First-principles data

At the TPSS level, the (100) facet of Cd₂ZnSe₃ in I-4m2 (6.4 Å thick film) shows an EA of 3.96 eV.
According to HSE06, the (001) surface of CsI in Fm-3m (11.4 Å film) has an EA of 1.25 eV. As measured, CsI (Pm-3m) has an electron affinity of 0.1 eV.
At the PBEsol level, the (11-20) surface of wurtzite HgSe in P63mc (6.5 Å film) shows an EA of 4.49 eV.
At the PBE+D3 level, the (010) facet of Mg₂Zn₃Te₅ in R3m (6.6 Å thick film) shows an EA of 3.19 eV.
At the HSE06 level, the (010) facet of Ge₂SeTe in Cm (10.1 Å thick film) shows an EA of 4.00 eV.
At the r2SCAN level, the (010) facet of BeHgZnTe₃ in Cm (6.4 Å thick film) shows an EA of 3.63 eV.
According to HSE06, the (010) facet of YScInN₃ in Imm2 (9.4 Å thick film) has an EA of 2.02 eV.
At the AM05 level, the (11-20) surface of CdAs2O6 in P-31m (4.9 Å film) shows an EA of 5.18 eV.
At the revTPSS level, the (110) surface of BN in F-43m (9.0 Å film) shows an EA of 4.30 eV. When BN (cubic, F-43m) is measured, the electron affinity is -0.3 eV.
According to PBE, the (010) facet of M'-type lutetium tantalate (10.8 Å thick film) has an EA of 3.57 eV.
At the HSE06 level, the (11-20) facet of TlGaPAs in R3m (8.3 Å thick film) shows an EA of 3.89 eV.
According to PBE, the (10-10) facet of PbZnSSe in P6₃mc (3.4 Å thick film) has an EA of 3.82 eV.
At the LDA level, a sheet of As2Se3 in R-3m (1 layer) shows an EA of 4.89 eV.
At the PBE level, the (11-20) facet of LaLuO₃ (lanthanum lutetium oxide) in P3m1 (7.5 Å thick film) shows an EA of 1.38 eV.
According to r2SCAN, the (11-20) surface of Cd2SeTe in P3m1 (9.1 Å film) has an EA of 3.92 eV.
At the BLYP level, the (010) surface of CsGeBr2Cl in Cm (16.0 Å film) shows an EA of 3.10 eV.
At the PBE level, the (11-20) facet of SrAl₂Si₂ in P-3m1 (8.4 Å thick film) shows an EA of 3.18 eV.
According to HSE06, the (11-20) facet of 2H-germanium (H-passivated thin film, t = 12.0 Å) has an EA of 3.26 eV.
At the LDA level, a sheet of Pb₄SSe₂Te in Cm (2 ML) (remark: doubtful) shows an EA of 3.74 eV.
At the vdW-DF-C09 level, a sheet of PtNiO4 in C2/m (1 layer) shows an EA of 6.90 eV.
At the LDA level, the (110) facet of rock-salt lead selenide (13.1 Å thick film) shows an EA of 4.14 eV. Measurements on PbSe (Fm-3m) find an electron affinity of 4.2 eV.
At the PBE+D3(BJ) level, the (10-10) surface of lonsdaleite (C) in P63/mmc (8.7 Å film, hydrogen-capped) shows an EA of 0.90 eV.
According to LDA, the (10-10) facet of GaN (gallium nitride) (8.3 Å thick film) has an EA of 4.31 eV. When it is measured, the electron affinity is 4.06 eV ((10-10) face, scanning tunnelling spectroscopy in vacuum).
At the SCAN level, the (100) facet of Na₃HF₂ in C2/m (10.0 Å thick film) shows an EA of 0.58 eV.
At the PBEsol level, the (11-20) facet of PbSnSSe in R3m (10.5 Å thick film) shows an EA of 3.92 eV.
According to PBEsol, the (10-10) facet of ZnO (zinc oxide) (8.4 Å thick film) has an EA of 4.82 eV. In the lab, the (10-10) surface of ZnO (P63mc) shows an electron affinity of 4.6 eV ((10-10) face).
At the LDA level, the (110) facet of InAlN₂ in I-42d (6.6 Å thick film) shows an EA of 4.49 eV.
According to HSE06@PBE, the (110) surface of beta-Y2Si2O7 in C2/m (10.8 Å film) has an EA of 1.78 eV.
According to optB88-vdW, a sheet of HfPtS4 in P2/m (1 layer) (remark: doubtful: the cell's symmetry or starting geometry may have kept it from a lower structure) has an EA of 5.51 eV.
According to PW91, the (11-20) facet of GeSi₅ in P3m1 (H-passivated thin film, t = 7.8 Å) has an EA of 3.51 eV.
At the PBEsol level, the (110) facet of GaP (gallium phosphide) (11.7 Å thick film) shows an EA of 4.28 eV. In the lab, it shows an electron affinity of 3.74 eV ((110) face, photoemission ionisation energy less the band gap).
At the HSE06@PBE level, a sheet of MoSeTe in C2/m (1L) shows an EA of 3.50 eV.